Simulation summary

revPBE gives Pt2Ge (platinum germanide) (P6_3/mmc, no. 194) a density of states within about 0.2 eV of the Fermi level of 0.525 states/eV per atom. GGA-PBE gives In6GeS (P-6m2, no. 187) (under 1.5 GPa pressure) a density of states within about 0.2 eV of the Fermi level of 0.417 states/eV per atom. LDA gives Bi2O2Se (bismuth oxyselenide) (I4/mmm, no. 139) (applied [100]–[001] shear of +3%) an energy relative to the unstrained cell of 0.969 meV/atom and a shear stress of 0.582 GPa. PBE+U gives CsMnI3 (P63/mmc) (-2.4% biaxial strain in the (0001) plane) a largest spin moment on one atom of 4.570 μB. As measured, unstrained CsMnI3 (P63/mmc) has an ordered moment of 3.7 μB (for Mn, at a low temperature, by neutron scattering). optB86b-vdW+U gives rhombohedral barium titanate (remark: doubtful) a volume of 13.1 Å³ per atom. In experiments on BaTiO3 (R3m), the volume is 12.84 Å³/atom (diffraction). rev-vdW-DF2 gives Ge2As2Te5 (P-3m1) (+0.8% biaxial strain in the (0001) plane) a volume of 27.8 Å³ per atom. LDA predicts that GaBSb2 (P-6m2, no. 187) has a calculated band gap of 0.00 eV. HSE gives Ca2H2ClBr (P4mm) (-3% biaxial strain in the (001) plane, other dimensions held) a calculated band gap of 5.07 eV.